| Compound | Symmetry | Case | Functional | Remark | Result | lab value |
|---|---|---|---|---|---|---|
| La2Ru2Zn | Immm, #71 | - | DFT (PBEsol) | without LO-TO splitting | highest zone-center phonon 223 cm⁻¹ | - |
| Ni2ZrTiO6 | R3 | - | hybrid DFT (HSE06) | - | calculated band gap 4.29 eV | - |
| TiSi2C3 | I-4m2, #119 | +1.5% strain along the [001] axis, no transverse cell relaxation | mBJ | - | calculated band gap 1.68 eV | - |
| Li2TeSeO6F2 | Cm, #8 | - | HSE06+D3(BJ) | doubtful | hole mass (harmonic mean over directions) 6.830 m_e | - |
| YPd2Al | P63/mmc, #194 | P = 3 GPa | OFR2 | - | volume 17.9 Å³ per atom | - |
| PbTe (lead telluride) | P63/mmc, #194 | - | DFT (LDA) | - | calculated band gap 0.00 eV | PbTe (Fm-3m): band gap 0.19 eV (12 K) |
| La4Se3S3 | Pmc21 | - | MACE-MPA-0+D3(BJ) (machine-learned potential) | - | volume 25.8 Å³ per atom | - |
| WAu5 | P2/m | - | optB88-vdW | - | calculated band gap 0.00 eV | - |
| YCuMnGe2 | I-4m2, #119 | +1.5% axial strain in the [110] direction | MACE-MPA-0 (machine-learned potential) | - | lowest optical phonon at the zone centre (negative if imaginary) 90.94 cm⁻¹ | - |
| LiGaSTe | Cc, #9 | - | DFT (PBEsol) | - | volume 24.1 Å³ per atom | - |
| ZrHfMo | P3m1, #156 | - | DFT (PBEsol) | without LO-TO splitting | highest zone-center phonon 175 cm⁻¹ | - |
| ZrNb5N6 | P-6m2, #187 | - | hybrid DFT (HSE06) | - | calculated band gap 0.00 eV | - |